First-principles data

As measured, HfCl4 (P2/c) has a formation enthalpy of -236.66 kcal/mol (298 K, chlorination calorimetry). When hafnium tetrachloride (C2/c, #15) is calculated with r2SCAN+D3(BJ) (remark: doubtful: it includes the strain energy of another functional's geometry), the heat of formation is -2.2 eV atom⁻¹.
We ran rev-vdW-DF2 on CdSnSe2 (P4mm) and found that its V/N is 27 Å³ per atom.
In experiments on Si (Ia-3), the volume is 18.26 Å³/atom (diffraction). We ran DFT-r2SCAN on Si (Ia-3) and found that its V/N is 18 Å³ per atom.
When a nanosheet of Sn₄S₅Se₃ (uniaxial strain of +1% in the sheet plane, transverse to the shortest primitive vector) is calculated with PW91 (remark: doubtful), the electron affinity χ is 5.1 eV.
When ZrO2 (P21/c) is measured, the volume is 11.72 Å³/atom (diffraction). We ran DFT-PBE on ZrO2 (Pbcn) and found that its V/N is 13 Å³ per atom.
When Ca3LaSi8 (P-4m2) (on the lattice of Ca3LaGe8) is calculated with DFT-PBE (remark: doubtful), the density of states within about 0.4 eV of the Fermi energy is 0.351 states/eV per atom.
We ran mBJ on In₂GeSiO₇ (Cm, #8) and found that its electron band mass is 0.40 m₀.
We ran DFT-PBEsol on yttrium scandate (Imma, #74) and found that its heat of formation is -3.6 eV atom⁻¹.
When cubic perovskite NaMoO₃ is calculated with DFT (LDA) (remark: doubtful), the density of states within about 0.2 eV of the Fermi energy is 0.203 states/eV per atom.
When SnGeSeTe (Pm, #6) (ε_[010] = -0.8%, uniaxial) is calculated with rev-vdW-DF2, the strain energy is 0.278 meV/atom and the uniaxial tensile stress (negative in compression) is -0.367 GPa.
When rutile vanadium dioxide (P4₂/mnm, #136) is calculated with PET-OMat-S (machine-learned potential) (remark: doubtful: it relaxed to a cell whose proportions differ from the given one's by over 8%), the lowest optical phonon frequency at Γ (imaginary shown as negative) is 172.2 cm-1.
When intermetallic Ni₂PtCuAl₂ (P4̄m2, #115) is calculated with DFT-PBE, the density of states within about 0.2 eV of the Fermi energy is 0.616 states/eV per atom.